Computed values

## Pd2CuSn (#123), neutral missing Cu atom, 32-atom host supercell, chemical potentials taken from the elemental phases
GGA-PBEsol results
defect formation energy: 0.45 eV

## Y2Cu4AlGe3 (#21), Sb-on-Ge substitution (5-fold site), 1 out of 9
DFT-LDA results
average DOS within approximately ±0.4 eV of the Fermi level: 0.316 states/eV per atom

## Y4TeSe2 (#166)
PET-OMat-S (machine-learned potential) results
elastic stiffness coefficient c44: 43.48 GPa
Voigt-Reuss-Hill Poisson ratio ν_VRH: 0.281

## Sc4CS3 (#139), (100) face, 12.6 Å thick film
r2SCAN+D3(BJ) results
average DOS within approximately ±0.2 eV of the Fermi level: 0.427 states/eV per atom

## Cu3Sn (#194), Pt-on-Sn substitution, 1 out of 6
HSE results
average DOS within approximately ±0.4 eV of the Fermi level: 0.242 states/eV per atom

## In5GaP6 (C2)
r2SCAN+D3(BJ) results
hole conductivity effective mass (directional harmonic mean): 0.186 mₑ

## Sc2AgAl2 (#127), neutral Ag-on-Sc antisite defect, 30-atom host supercell, chemical potentials taken from the elemental phases
GGA-PBEsol results
defect formation energy: 1.15 eV

## SrPd2Bi (#166), P-on-Bi substitution, 1 out of 8
rev-vdW-DF2 results
remark: doubtful: it includes the strain energy of another functional's geometry
substitution energy E_sub: -0.08 eV

## lead(II) oxide (PbO) (#186), 2D sheet, 1-layer
HISS results
valence band maximum below the vacuum level: 5.59 eV

## NbCrTe5 (#11), (010) face, 7.6 Å thick film
HSE results
magnetic moment: 0.36 μB per atom

## Cd2Zn3S2Te3 (R3m), (11-20) surface, 4.2 Å film
GGA-PBEsol results
theoretical E_g: 2.25 eV

## V6WO12 (R-3), neutral O interstitial, 38-atom cell
GGA-PBEsol results
average DOS within approximately ±0.4 eV of the Fermi level: 0.502 states/eV per atom
spin polarization near the Fermi level: 81.31 %
M_tot per cell: 22 μ_B
highest spin magnetic moment among all atomic sites: 1.457 μ_B

## cubic potassium hexabromoiridate(IV), (111) face, 11.7 Å thick film
HSE results
remark: doubtful: it includes the strain energy of another functional's geometry
E_surf: 0.06 J m-2

## BeSiAs2 (#31)
SevenNet-0 (machine-learned potential) results
atomic volume: 19.3 Å³/atom

## V2MoRu3 (#123)
DFT-LDA results
average DOS within approximately ±0.4 eV of the Fermi level: 1.119 states/eV per atom

## Zr3CoGe2 (#62)
GGA-PBEsol results
atomic volume: 17.8 Å³/atom

## Hf4Nb3C7 (#12)
SCAN results
remark: doubtful: it includes the strain energy of another functional's geometry
formation enthalpy: -0.94 eV/atom

## ordered Cd0.125Zn0.875S0.75Se0.25 (#1), neutral missing Zn atom (site 7 of 7), 32-atom host supercell, chemical potentials taken from the elemental phases
r2SCAN+D3(BJ)-ATM results
remark: doubtful: it includes the strain energy of another functional's geometry
defect formation energy: 4.44 eV

## Al2SbBi (#122)
r2SCAN+rVV10 results
atomic volume: 30.5 Å³/atom

## Y3Sc4N7 (R-3m), Ti substituting for Y (site 1 of 2), 1 in 9
SevenNet-0 (machine-learned potential) results
substitution energy E_sub: 0.11 eV

## ErAu2Sn (#139)
r²SCAN results
theoretical E_g: 0.00 eV

## MnAlF5 (#63)
DFT-LDA results
highest spin magnetic moment among all atomic sites: 4.881 μ_B
observed: MnAlF5 (phase not stated): ordered moment = 4.05 μB (for Mn, 1.2 K)

## Al4N3P (#36), O-on-N substitution (site 1 of 2), 1 out of 18
r²SCAN results
substitution energy E_sub: -1.38 eV

## ordered CaAs0.25P1.75 (#8)
HSE results
theoretical E_g: 0.00 eV

## ordered Ta0.5Nb0.5C (#141), (001) face, 4.4 Å thick film
r²SCAN results
average DOS within approximately ±0.2 eV of the Fermi level: 0.338 states/eV per atom

## cristobalite-type germania (#92), neutral H interstitial, 24 atoms per supercell
GGA-PBEsol results
theoretical largest energy gap near the Fermi level: 2.992 eV
theoretical highest occupied to lowest unoccupied eigenvalue gap: 0.000 eV
observed: undoped GeO2 (rutile, P42/mnm): band gap = 4.68 eV (10 K, optical absorption)

## GaSF (P3m1), sheet, 4 layers
rVV10 results
remark: doubtful
vacuum work function: 3.39 eV

## TiTa4Mo5 (#123), (110) face, 4.5 Å thick film
r2SCAN+D3(BJ)-ATM results
remark: doubtful
average DOS within approximately ±0.2 eV of the Fermi level: 1.381 states/eV per atom

## Ag2MnSnS4 (#82), Bi-on-Sn substitution, 1 out of 4
r²SCAN results
unit cell dimension a: 5.833 Å
c: 11.23 Å
mean distance between the dopant and its 4 nearest neighbours: 2.620 Å
change in cell volume per atom: 1.175 %

## ordered Cs1.5Rb0.5CaH4 (#38)
evGW0@r2SCAN results
theoretical E_g: 5.82 eV

## LaRhPdGa2 (#129), (100) face, 8.7 Å thick film
r²SCAN results
average DOS within approximately ±0.2 eV of the Fermi level: 0.708 states/eV per atom

## CuZnAs (#164), (0001) face, 7.2 Å thick film
GGA-PBEsol results
vacuum work function: 5.11 eV